We ran PW91 on NiWO4 (P2/c) (-1.5% biaxial strain in the (001) plane) and found that its net magnetic moment μ is 0.33 Bohr magnetons per atom. We ran PBE+D3(BJ) on tetragonal CuO<sub>2</sub>Sn (No. 99) (under uniaxial strain of -1% in the [100] direction) and found that its lattice constant c is 4.064 Å, its ρ<sub>calc</sub> is 5.914 g/cm3, its average nearest-neighbour interatomic distance is 2.027 Å, its d<sub>min</sub>(O–first shell) is 1.944 Å, its d<sub>max</sub> from O to its first coordination shell is 1.967 Å and its mean ε<sub>trans</sub> is 0.456 %. We ran PBE on tetragonal K<sub>3</sub>O<sub>2</sub>Pt (No. 136) and found that its ρ<sub>calc</sub> is 4.077 g/cm3, its average nearest-neighbour interatomic distance is 2.339 Å, its a-axis lattice constant is 6.272 Å, its lattice constant c is 7.131 Å and its average first-shell bond length around the K site is 2.785 Å. When trigonal GeNb<sub>2</sub>O<sub>6</sub> (No. 164) is calculated with PBEsol, the heat of formation is -2.24 eV/atom. When Ir2Pd3 (Immm) (+3.6% shear strain between [001] and [100]) is calculated with PBEsol, the average nearest-neighbour interatomic distance is 2.671 Å, the d<sub>min</sub>(Ir–first shell) is 2.635 Å and the d<sub>max</sub> from Ir to its first coordination shell is 2.771 Å. When tetragonal BiHfKO<sub>6</sub>Sr (No. 129) is calculated with PBEsol, the energy relative to the F-43m ordering is 31.05 meV atom⁻¹. We ran PBEsol on tetragonal AgLiN<sub>2</sub>Pb (No. 115) and found that its lowest optical phonon frequency at Γ (imaginary shown as negative) is 23.15 1/cm. Experiment gives CaO4S (Cmcm) a = 6.996, b = 6.238, c = 6.991 Å (diffraction, on the paper's own axes) and a density of 2.96 g/cm³ (anhydrous). We ran r2SCAN on anhydrite II (CaO<sub>4</sub>S) and found that its a-axis lattice constant is 6.998 Å, its unit cell dimension b is 6.209 Å, its lattice constant c is 7.009 Å, its ρ<sub>calc</sub> is 2.969 g/cm3, its average nearest-neighbour interatomic distance is 1.621 Å and its d<sub>min</sub>(S–first shell) is 1.475 Å. We ran PBEsol on rhombohedral GaInO<sub>3</sub> (No. 161) (remark: doubtful: it includes the strain energy of another functional's geometry) and found that its heat of formation is -1.78 eV/atom. We ran r2SCAN on trigonal Ge<sub>2</sub>NiRu<sub>2</sub>Si (No. 156) and found that its atomic volume is 13.1 A^3/atom. We ran HSE06 on Pb3Zr2TiO9 (Pm) (+1.6% biaxial strain in the (010) plane) and found that its theoretical band-gap energy is 3.97 eV. We ran HSE06@PBE on tetragonal KLiS<sub>2</sub>Zn (No. 119) and found that its theoretical smallest valence-to-conduction band gap at the same k-point is 3.738 eV. Experiment gives unstrained AlGeLa (I41md) a band gap of 0 eV (a metal, no gap). When tetragonal AlGeLa (No. 109) (under uniaxial strain of +0.75% in the [110] direction) is calculated with RPBE+D3, the theoretical band-gap energy is 0.00 eV. When tetragonal Be<sub>2</sub>STe (No. 115) is calculated with AM05, the atomic volume is 17.8 A^3/atom. When cubic FeRu (No. 221) is calculated with PBE (remark: doubtful), the spin polarisation near the Fermi level is -12.22 %, the G<sub>Hill</sub> is 96.36 GPa, the Young's modulus E in the Hill approximation is 251.3 GPa, the stiffness matrix element C12 is 181.4 GPa, the Hill-averaged Poisson ratio is 0.304 and the v<sub>L</sub> (polycrystal) is 5.827 km s⁻¹. When orthorhombic O<sub>9</sub>Pb<sub>3</sub>SnZr<sub>2</sub> (No. 65) is calculated with WC, the theoretical smallest valence-to-conduction band gap at the same k-point is 2.469 eV. We ran Tersoff (force field) on zinc-blende SiGe (F-43m) (+1.8% shear strain between [110] and [001]) and found that its energy difference ΔE with respect to the unstrained lattice is 1.498 meV atom⁻¹ and its τ<sub>shear</sub> is 1.253 GPa. We ran r2SCAN on CuTlSSe (Pmm2) and found that its heat of formation is -0.30 eV/atom. We ran EAM (force field) on rhombohedral Ni<sub>2</sub>PdPt (No. 160) and found that its incompressibility is 187 GPa. We ran LDA on marcasite FeS2 (Pnnm) (-1.6% uniaxial strain along [001]) and found that its lowest optical phonon frequency at Γ (imaginary shown as negative) is 214.2 1/cm. We ran CHGNet 0.3.0 (machine-learned potential) on hcp Tm (No. 194) (biaxially strained by -1.5% in the (0001) plane) and found that its energy difference ΔE with respect to the unstrained lattice is 2.475 meV atom⁻¹ and its average in-plane stress (tensile positive) is -1.016 GPa. We ran PBE+D3(BJ) on hexagonal AlAs<sub>3</sub>B<sub>2</sub> (No. 187) (at 6 GPa) and found that its a-axis lattice constant is 3.333 Å, its lattice constant c is 19.84 Å, its ρ<sub>calc</sub> is 4.755 g/cm3, its average nearest-neighbour interatomic distance is 2.065 Å, its d<sub>min</sub>(B–first shell) is 1.924 Å and its d<sub>max</sub> from B to its first coordination shell is 2.093 Å. We ran GFN1-xTB (tight binding) on orthorhombic GaInN<sub>2</sub> (No. 26) (under uniaxial strain of -0.75% in the [010] direction) and found that its energy difference ΔE with respect to the unstrained lattice is 0.276 meV atom⁻¹ and its σ<sub>uniaxial</sub> (tensile > 0) is -0.780 GPa. We ran RPBE on BaSrTi2O6 (P4mm) (+1.2% uniaxial strain along [100]) and found that its energy difference ΔE with respect to the unstrained lattice is 0.994 meV atom⁻¹ and its σ<sub>uniaxial</sub> (tensile > 0) is 2.069 GPa. As measured, unstrained LaLuO3 (perovskite, Pnma) has an optical gap of 5.6 eV. We ran PBEsol on trigonal LaLuO<sub>3</sub> (No. 156) (biaxially strained by -2% in the (0001) plane) and found that its theoretical smallest valence-to-conduction band gap at the same k-point is 4.325 eV. We ran WC on antiperovskite AlNTi<sub>3</sub> (biaxially strained by +1.5% in the (001) plane) and found that its atomic volume is 13.9 A^3/atom. When tetragonal ClHgI (No. 115) is calculated with PBE+D3(BJ), the a-axis lattice constant is 4.350 Å, the lattice constant c is 10.78 Å, the ρ<sub>calc</sub> is 5.909 g/cm3, the average nearest-neighbour interatomic distance is 2.691 Å, the d<sub>min</sub>(Hg–first shell) is 2.556 Å and the d<sub>max</sub> from Hg to its first coordination shell is 2.826 Å. When V6SbN2 (P312) is calculated with PW91, the atomic volume is 13.6 A^3/atom. When monoclinic CdMg<sub>3</sub>O<sub>6</sub>Zn<sub>2</sub> (No. 8) (under biaxial strain of +2% in the (001) plane, other dimensions fixed) is calculated with PBE (remark: doubtful), the directionally averaged hole effective mass (harmonic mean) is 0.955 m₀. Experiment gives CoCu2S4Si (I-42m) a volume of 17.87 Å³/atom (diffraction). When stannite CoCu<sub>2</sub>S<sub>4</sub>Si is calculated with PBEsol, the atomic volume is 16.9 A^3/atom. We ran r2SCAN on CaCu5-type YCu5 (P6/mmm) and found that its D(E<sub>F</sub>) is 0.509 states/eV per atom. When fcc H<sub>3</sub>La (under uniaxial strain of +1% in the [110] direction) is calculated with PBEsol (remark: doubtful), the electronic density of states near the Fermi level (within about 0.2 eV) is 0.036 states/eV per atom.